| Crystal | Space group | Theory | Result | experiment |
|---|---|---|---|---|
| Cu2In | C2/c | r2SCAN | calculated bandgap energy 0.0 eV | - |
| orthorhombic Mg₃Rb₂GeP₄ | C222, no. 21 | EV93 | average ε∞ 5.757; long-wavelength refractive index n∞ averaged over polarisation directions 2.399 | - |
| rhombohedral Sc₂Si₃Ge | R-3m, no. 166 | LDA | volume 16 Å³ per atom | - |
| cubic Hg₃Te₂I₂ | I2₁3, no. 199 | SevenNet-l3i5 (machine-learned potential) | volume 39 Å³ per atom | Hg3Te2I2 (C2/c): volume 34.77 Å³/atom (diffraction) |